Computed values

formula  symmetry  case  functional  remark  result  lab value
graphite (C)  P63/mmc, No. 194  sheared by +4.5% between the [11-20] and [0001] axes  DFT-HSE06  -  theoretical VBM–CBM gap 0.00 eV  unstrained C (graphite, P63/mmc): band gap 0.0 eV (0 K)
Ni2Si  Pnma  -1% uniaxial strain along [010]  DFT-HSE06  -  average DOS within approximately ±0.4 eV of the Fermi level 0.259 states/eV per atom  -
CuSiO3  Pmma, No. 51  (001) in-plane biaxial strain of -2.4%, no out-of-plane cell relaxation  mBEEF  not the ground state  max. atomic spin moment ms 0.712 Bohr magnetons  -
zinc blende TiC  F-43m, No. 216  -  DFT-PBEsol  -  volume per atom 12.9 Å3/atom  TiC (Fm-3m): volume 10.13 Å³/atom (diffraction)
Sr2CaBN3  P4/mmm  -  MACE-MPA-0 (machine-learned potential)  without LO-TO splitting  highest Γ-point phonon frequency 1688 cm^-1  -
Mg2AlO4  I4/mmm  -  SevenNet-l3i5 (machine-learned potential)  -  lowest ω_opt(Γ) (< 0 if imaginary) -186.7 cm^-1  -
RbCoS2  R-3m, No. 166  -  PET-OMat-S (machine-learned potential)  -  modulus of rigidity (Hill average) 33.30 GPa; polycrystalline Young's modulus (Hill) 84.76 GPa; stiffness matrix element C11 127.1 GPa; stiffness matrix element C12 42.80 GPa; stiffness matrix element C13 30.59 GPa; stiffness matrix element C33 102.4 GPa  -
C10HgMn2O10  P-1  -  r2SCAN+rVV10  -  theoretical smallest valence-to-conduction band gap at the same k-point 3.126 eV  -
WTiTe4  Cmm2, No. 35  -  r2SCAN+rVV10  -  volume per atom 27.0 Å3/atom  -
B6NP4As  P3m1, No. 156  pressure: 10 GPa  DFT-r2SCAN  -  volume per atom 10.5 Å3/atom  -
ThBi  R-3m, No. 166  +1% [0001] uniaxial strain  DFT (LDA)  -  average DOS within approximately ±0.2 eV of the Fermi level 1.038 states/eV per atom; average band velocity magnitude at EF 5.621 10⁵ m/s  -
La6SbBi5  C2/m, No. 12  +1.5% [100] uniaxial strain  MACE-MPA-0 (machine-learned potential)  -  E(ε) − E(0) 1.738 meV/atom; uniaxial stress (tension positive) 1.010 GPa  -
CoAg2CuIn2  P3m1, No. 156  -  SOGGA  -  net magnetization 0.13 μ_B/atom  -
Ag2In2STe3  C2, No. 5  pressure: 6 GPa  DFT-PBEsol  -  electron effective mass m* 0.16 m₀  -
Mg2ZnAl  Amm2, No. 38  -  HSEsol  -  average DOS within approximately ±0.2 eV of the Fermi level 0.295 states/eV per atom; average band velocity magnitude at EF 11.43 10⁵ m/s  -
Li2CuSbS4  Pc, No. 7  -  PET-MAD-S 1.6 (machine-learned potential)  -  volume per atom 21.0 Å3/atom  -
HfMn3Li8  P3m1, No. 156  -  MACE-MPA-0 (machine-learned potential)  not the ground state  stiffness matrix element C44 8.74 GPa; isotropic Poisson ratio (VRH) 0.361; speed of sound (longitudinal, polycrystalline) 4.063 km/s; transverse sound velocity vt of the polycrystalline aggregate 1.892 km/s; Debye temperature (elastic) 252.2 K  -
NbSn2S6  P-31m, No. 162  -  r2SCAN+rVV10  -  formation energy per atom -0.74 eV per atom  -
HfCoNiSi3  R3m, No. 160  biaxial ε∥ = +1.5%, (0001) plane  DFT-PBEsol  -  volume per atom 14.6 Å3/atom  -
V4W5  C2/m, No. 12  -  PET-OMat-S (machine-learned potential)  without LO-TO splitting  highest Γ-point phonon frequency 284 cm^-1  -
laitakarite (Bi4Se3)  R-3m  -1% biaxial strain in the (10-10) plane  GFN1-xTB (tight binding)  -  volume per atom 27.3 Å3/atom  unstrained Bi4Se3 (R-3m): volume 30.08 Å³/atom (diffraction)
Sr2Pt4AgBi3  P-4m2, No. 115  -  DFT-r2SCAN  -  volume per atom 24.6 Å3/atom  -
cubic SrTiO3  Pm-3m  +2.4% biaxial strain in the (111) plane  LDA (VWN)  -  theoretical smallest valence-to-conduction band gap at the same k-point 1.884 eV  unstrained SrTiO3 (cubic perovskite, Pm-3m): smallest direct gap 3.77 eV (single crystal, 300 K, spectroscopic ellipsometry)
AgCd2InS4  Cm, No. 8  -  DFT-PBEsol  -  median ħω of optical transitions 4.469 eV  -